DFT results

* InAlSb2 (space group P3m1), +1% biaxial strain in the (0001) plane: r2SCAN volume 32.8 Å3/atom
* Mg2PdAg (space group P4/mmm), ε_biax = +1.2% in the (110) plane: PBE volume 17.6 Å3/atom
* W2S3Se (space group P-6m2), P-6m2 atomic arrangement with 15% mixed pairs: MACE-MPA-0+D3(BJ) (machine-learned potential) volume 18.6 Å3/atom
* K5AgTe3 (space group P-62m): PET-MAD-S 1.6 (machine-learned potential) volume 43.8 Å3/atom
* W4S5Se3 (space group Pm), +1% biaxial strain in the (001) plane: PET-OMAD-S+D3(BJ) (machine-learned potential) volume 17.7 Å3/atom
* B2 AgZn: PET-MAD-S 1.6 (machine-learned potential) volume 15.6 Å3/atom [measured: volume 15.72 Å³/atom (diffraction)]
* beta-Si3N4 (space group P63/m), started as P63/m: PBEsol volume 10.6 Å3/atom [measured: volume 10.39 Å³/atom (200 K, diffraction)]
* rock-salt KBr: PET-OMat-S+D3(BJ) (machine-learned potential) volume 35.4 Å3/atom [measured: volume 35.94 Å³/atom (diffraction)]
* PtPdSi2 (space group P21/m), [001] axis strained uniaxially by -1.2%: PET-OMat-S (machine-learned potential) volume 15.2 Å3/atom
* Hf2Nb2CrN5 (space group R3m): PBEsol volume 10.4 Å3/atom
* Al7N2P3As2 (space group Imm2): GFN1-xTB (tight binding) volume 18.5 Å3/atom
* Ga3AlSe6 (space group R3): r2SCAN volume 21.3 Å3/atom